First-principles data

B4Ni2Ta (Immm, no. 71) was studied in DFT (PBEsol), where its DOS near EF (about ±0.2 eV) equals 0.390 states/eV per atom, its Hill shear modulus equals 143.2 GPa, its modulus of elasticity (Hill average) equals 368.9 GPa, its VRH Poisson's ratio equals 0.288, its aggregate compressional wave velocity VP equals 7.098 km s⁻¹ and its transverse acoustic velocity vT in polycrystalline form equals 3.874 km s⁻¹.
Na2CeN2 (P-3m1) was studied in TM (remark: doubtful: the cell isn't fully relaxed), where its hole conductivity effective mass (directional harmonic mean) equals 1.374 m_e.
CdLa2O4 (Cmce, no. 64) was studied in DFT (r2SCAN), where its median of the energy distribution of optical transitions equals 8.152 eV.
hcp scandium (P63/mmc, no. 194) was studied in SCAN, where its volume per atom equals 24.9 Å3/atom. As measured, Sc (P63/mmc) has a volume of 24.81 Å³/atom (diffraction).
thallium gallium ditelluride (TlGaTe2) (I4/mcm, no. 140) was studied in DFT (PBEsol), where its E_f equals -0.33 eV/atom.
Within hybrid DFT (HSE06), CoNi4Pt3 (Imm2, no. 44) (+2% biaxial strain in the (100) plane, other dimensions held) is found to have a computed VBM–CBM gap of 0.00 eV.
Within DD-r2SCANH, C2H8INOGe (P-1, no. 2) (at 4.5 GPa) is found to have a computed minimum vertical band gap of 5.674 eV.
MoNb2S2Se4 (P3m1, no. 156) was studied in vdW-DF2, where its computed VBM–CBM gap equals 0.00 eV.
CoGe2Ni3 (P4mm, no. 99) (on the lattice of PtNi3Ge2) was studied in PBEsol+SOC, where its DOS near EF (about ±0.2 eV) equals 0.770 states/eV per atom, its largest local spin magnetic moment μ_spin equals 0.472 μ_B and its maximum on-site orbital magnetic moment (absolute value) equals 0.044 μ_B.
AgCs2F6Rb (Fm-3m, no. 225) was studied in DFT-LDA (remark: doubtful: the cell is unstable against strain in DFT), where its aggregate compressional wave velocity VP equals 3.496 km s⁻¹, its transverse acoustic velocity vT in polycrystalline form equals 1.366 km s⁻¹ and its Debye temperature ΘD from the average sound velocity equals 173.2 K.
Within hybrid DFT (HSE06), Ag2As4Cd2LaSc (P3m1, no. 156) is found to have an E_f of -0.73 eV/atom.
nickel diselenide (NiSe2) (P63mc, no. 186) was studied in DFT-LDA, where its volume per atom equals 17.3 Å3/atom. As measured, NiSe2 (Pa-3) has a volume of 17.65 Å³/atom (diffraction).
SbAs3Te6 (P21/m) (+2.4% biaxial strain in the (001) plane) was studied in r2SCAN0, where its computed VBM–CBM gap equals 1.43 eV.
AlSiSb (P3m1) (+3% biaxial strain in the (11-20) plane, other dimensions held) was studied in M06-2X, where its computed VBM–CBM gap equals 2.19 eV.
Br2ClCs2INi (Pm, no. 6) was studied in RS-DDH, where its computed VBM–CBM gap equals 4.29 eV.
Within DFT (PBEsol), Ni6Pd (R-3m, no. 166) is found to have a DOS near EF (about ±0.2 eV) of 1.673 states/eV per atom, a spin polarisation of the electronic states near the Fermi level of -77.99 % and a largest local spin magnetic moment μ_spin of 0.678 μ_B.
magnesium metagermanate ilmenite (+1% uniaxial strain along [0001]) was studied in hybrid DFT (HSE06), where its avg. transverse strain εT equals -0.156 %.
Within DFT-LDA, a sheet of GeSb2Te4 (+1% uniaxial strain along a shortest lattice vector) (remark: doubtful) is found to have an ionisation energy of 5.26 eV.
AlAsHf2Ni2 (I-42d, no. 122) (-1% uniaxial strain along [001]) was studied in DD-r2SCANH, where its computed minimum vertical band gap equals 0.851 eV.
Within SG4, As4GeIn2Zn (I-42m, no. 121) (remark: without LO-TO splitting) is found to have an ω_max(Γ) of 252 cm⁻¹.
Within PET-MAD-S 1.6 (machine-learned potential), Pd7V (I4/mmm, no. 139) (+1% biaxial strain in the (110) plane) is found to have an E(ε) − E(0) of 2.718 meV per atom and an average in-plane stress (tensile positive) of 2.947 GPa.
VSe2 (P-3m1) (no spin) was studied in rev-vdW-DF2, where its volume per atom equals 19.6 Å3/atom.
AlNi4U (F-43m, no. 216) (+3% biaxial strain in the (001) plane) was studied in BEEF-vdW, where its computed VBM–CBM gap equals 0.00 eV.
BeMg2Se2Te (P3m1, no. 156) was studied in SCAN0, where its computed VBM–CBM gap equals 4.09 eV.
Within hybrid DFT (HSE06), PdHgIn4 (P4/mmm) (on the lattice of PdZnIn4) is found to have a DOS near EF (about ±0.2 eV) of 0.273 states/eV per atom.
Ge2O6SnZn (R3, no. 146) (R3 order with 100% unlike pairs) was studied in GAM, where its computed VBM–CBM gap equals 0.00 eV.
In2AlN2Sb (P3m1) was studied in DFT (r2SCAN), where its E_f equals -0.20 eV/atom.
ordered In0.5Ga0.5Sb (P4/mmm, no. 123) (+2% uniaxial strain along [110]) was studied in DFT (r2SCAN), where its volume per atom equals 26.4 Å3/atom.
FeK2O6Se2 (R-3m, no. 166) was studied in hybrid DFT (HSE06), where its largest local spin magnetic moment μ_spin equals 3.690 μ_B.
Within DFT (r2SCAN), Ir4LiMgSn4 (Pmm2, no. 25) (-0.75% biaxial strain in the (001) plane) is found to have a computed VBM–CBM gap of 0.00 eV.
ordered Dy2Sn0.5Si0.5S (I-4m2, no. 119) was studied in SevenNet-0 (machine-learned potential), where its bulk elastic modulus equals 77 GPa.
Within DFT (PBEsol), Cu6PbSe8W (F-43m, no. 216) is found to have a computed VBM–CBM gap of 0.00 eV.